Computed values

| Compound | Symmetry | System | Method | Remark | Result | observed |
|---|---|---|---|---|---|---|
| Bi1 In3 Te2 | I4/mmm | - | r2SCAN meta-GGA | - | V/N 30.4 Å³ per atom | - |
| Cs1 Dy1 Hg1 Te3 | Cmcm | - | r2SCAN+rVV10 | - | elastic shear modulus 15 GPa; Young's modulus of elasticity 36 GPa | - |
| In1 K1 Sb4 | Pnma | - | r2SCAN+rVV10 | - | elastic shear modulus 15 GPa; Young's modulus of elasticity 37 GPa | - |
| Al1 Ga3 O6 | R-3 | - | HSE06 hybrid DFT | - | calculated band gap Eg 5.28 eV | Al0.5Ga1.5O3 (alloy, monoclinic beta, C2/m): band gap 5.15 eV (film, XPS energy loss onset) |
| La7Pd3 | P63mc | (10-12) surface | r2SCAN meta-GGA | - | specific surface energy 0.86 J m-2 | - |
| Ba1 F1 O3 P1 | P21/c | - | r2SCAN meta-GGA | - | formation energy from the elements -3.12 eV per atom | - |
| Ca2 In1 Pt2 | C2/c | - | r2SCAN+rVV10 | - | density 8.71 g cm⁻³; E_hull (compound itself excluded from the hull) -36 meV/atom; cohesive energy per atom 4.82 eV per atom; DOS(EF) 0.31 per eV per atom | - |
| HfTa2W3N3 | Pmmn | - | r2SCAN meta-GGA | - | V/N 12.7 Å³ per atom | - |
| Rb3FeO3 | C2/m | (11-1) surface | r2SCAN+U | - | NH3 adsorption energy at a metal or metalloid cation site -0.68 eV | - |
| CsSmO2 | P63/mmc | - | r2SCAN, without spin-orbit coupling, over all directions | - | electron effective mass m* 0.50 m₀ | - |
| NbBO4 | I41/amd | - | DD-r2SCANH with spin-orbit coupling | - | calculated band gap Eg 4.71 eV | - |
| Rh5 Sn1 Ti2 | Pbam | - | r2SCAN meta-GGA | - | density 10.24 g cm⁻³; E_hull (compound itself excluded from the hull) -63 meV/atom; cohesive energy per atom 5.75 eV per atom; DOS(EF) 0.38 per eV per atom | - |
| SrPtZn | Cmcm | (001) surface | r2SCAN meta-GGA | - | specific surface energy 0.68 J m-2 | - |
| C1 Gd2 I1 N3 | Cmmm | - | HSE06 hybrid DFT | - | calculated band gap Eg 2.63 eV | - |
| Ba1 O7 P2 Zn1 | P-1 | - | HSE06 hybrid DFT | - | calculated band gap Eg 6.59 eV | - |
| Na1 Sb1 Zn1 | P63/mmc | - | HSE06 hybrid DFT | - | calculated band gap Eg 1.49 eV | - |
| Gd1 P1 Zr1 | I4/mmm | (001)-oriented surface | r2SCAN meta-GGA | - | electron work function 2.94 eV | - |
| Cd2 Mg1 Te3 | I-4m2 | - | r2SCAN+rVV10 | - | calculated band gap Eg 1.72 eV | - |
| Ag2CdSiSe3S | Cm | - | DD-r2SCANH with spin-orbit coupling | - | DD-r²SCANH direct–fundamental gap difference Eg,dir − Eg 0.11 eV | - |
| Ga1 Na1 P1 | C2/m | - | DD-RSH-CAM with spin-orbit coupling | - | calculated DD-RSH-CAM Eg(min. direct) − Eg(fundamental) 0.35 eV | - |
| monoclinic Ga2O3 | - | neutral Ga vacancy (VGa) | r2SCAN meta-GGA | - | change in net magnetic moment per vacancy 1 μ_B | - |
| Al1 Co3 Sc2 | R-3m | (10-11)-oriented surface | r2SCAN+rVV10 | - | specific surface energy 2.18 J m-2 | - |
| Cr1 O3 Sc1 | R-3 | - | r2SCAN meta-GGA | - | density 4.51 g cm⁻³; E_hull (compound itself excluded from the hull) 54 meV/atom; cohesive energy per atom 6.30 eV per atom | - |
| AgAlO2 | P63/mmc | - | HSE06 hybrid DFT | - | calculated direct band gap 4.09 eV | - |
| D022 TaAl3 | - | (001)-oriented surface, sites: 2 | RPA, on RPBE's structures | - | ΔE_ads of CO at the RPA level -1.50 eV | - |
| H-LaBO3 | P21/m | (001)-oriented surface | r2SCAN meta-GGA | - | specific surface energy 0.67 J m-2 | - |
| CrTi3Se8 | R-3m | - | r2SCAN+rVV10 | - | V/N 22.2 Å³ per atom | - |
| pyrochlore Lu2Ru2O7 | - | - | r2SCAN+U | - | density 8.66 g cm⁻³; E_hull (compound itself excluded from the hull) -45 meV/atom | - |
| Be3 Tc1 | P4/mmm | non-spin-polarized | r2SCAN meta-GGA | - | density 5.44 g cm⁻³; cohesive energy per atom 4.69 eV per atom; DOS(EF) 0.449 per eV per atom | - |
| As1 Sc4 Te3 | Cmmm | (201)-oriented surface | r2SCAN meta-GGA | on (201), O next to Sc, H to As and Sc | Ea(H2O* dissociation, r2SCAN) 0.83 eV; H2O dissociation TS energy (r2SCAN) -0.013 eV | - |
| As3 Li1 Sn2 | Cc | - | r2SCAN+rVV10 | - | net spin moment 0.00 μ_B/atom | - |
| In12 O28 Pt1 V3 | P1 | - | r2SCAN meta-GGA | - | elastic shear modulus 67 GPa; Young's modulus of elasticity 175 GPa | - |